When K3La3S3TeSe2 (Cm) is calculated with SCAN0, the computed E_g is 3.82 eV.
We ran PET-OMAD-S (machine-learned potential) on Ruddlesden-Popper barium orthostannate (+0.5% uniaxial strain along [001]) and found that its E_strain is 0.180 meV/atom and its σ_uniaxial (tensile > 0) is 0.730 GPa.
When intermetallic RuIr3 (#221) is calculated with PET-OMAD-S (machine-learned potential), the formation energy per atom is -0.02 eV per atom.
When HfZr2TiO8 (hafnium zirconium titanium oxide) (#121) is calculated with HSEsol, the computed E_g (direct) is 5.342 eV.
When LuLiC2O6 (#148) is calculated with MACE-MPA-0 (machine-learned potential), the lowest zone-centre optic mode frequency (negative when imaginary) is 104.2 cm^-1.
When PbP (lead phosphide) (#160) is calculated with rVV10 (remark: without LO-TO splitting), the highest Γ-point phonon frequency is 236 cm^-1.
When Mo3Au2 (I4/mmm) (on the lattice of Ta3Au2) is calculated with PET-OMAD-S (machine-learned potential), the lowest zone-centre optic mode frequency (negative when imaginary) is 89.72 cm^-1.
When Te2Se (R3m) (-1.2% biaxial strain in the (0001) plane) is calculated with MN15, the computed E_g is 1.79 eV.
When delta-SnAu is calculated with PBEsol, the lowest zone-centre optic mode frequency (negative when imaginary) is 53.38 cm^-1, the phonon-limited in-plane resistivity ρ_ab at 300 K is 9.801 μΩ-cm, the 300 K lattice-scattering resistivity along c is 13.67 μΩ-cm, the electron-phonon coupling constant λ is 0.485 and the electron MFP at 300 K is 10.58 nm. In the lab, it shows a resistivity of 10 μΩ cm (nickel arsenide structure, 298 K, approximate) and a resistivity of 8 μΩ cm (298 K).
When GeO2 (germanium dioxide) (#20) is calculated with PET-OMAD-S (machine-learned potential), the cell volume per atom is 16.3 A^3/atom. Experimentally, GeO2 (P42/mnm) has a volume of 9.26 Å³/atom (diffraction).
When intermetallic TiTaCd2 (#123) is calculated with HSE06 (remark: doubtful: the cell isn't fully relaxed), the cell volume per atom is 18.8 A^3/atom.
We ran PBEsol on PbSi3 (lead silicide) (#12) (remark: without LO-TO splitting) and found that its highest Γ-point phonon frequency is 496 cm^-1.
We ran HSE12s on AuGaSe2O8 (C2/m) and found that its computed E_g is 3.30 eV.
We ran PBEsol on intermetallic Ti2MoGa (#123) and found that its average DOS within approximately ±0.2 eV of the Fermi level is 0.641 states/eV per atom, its mean magnitude of the group velocity on the Fermi surface is 3.662 10⁵ m/s, its VRH shear modulus G is 61.42 GPa, its Young's modulus (Voigt–Reuss–Hill average) is 162.7 GPa, its C11 is 248.7 GPa and its C12 is 123.0 GPa.
When intermetallic CoCuAu8 (#65) is calculated with LDA (remark: not the ground state), the spin polarisation in the vicinity of the Fermi level is -66.41 % and the maximum site-projected spin moment is 1.497 μB.
When LaRuSi3 (lanthanum ruthenium silicide) (#42) is calculated with PBEsol, the a-axis length is 5.989 Å, the lattice constant b is 5.966 Å, the c is 9.915 Å, the density ρ is 6.078 g/cc, the mean NN distance is 2.502 Å and the average nearest-neighbor distance around Ru (CN = 5) is 2.358 Å.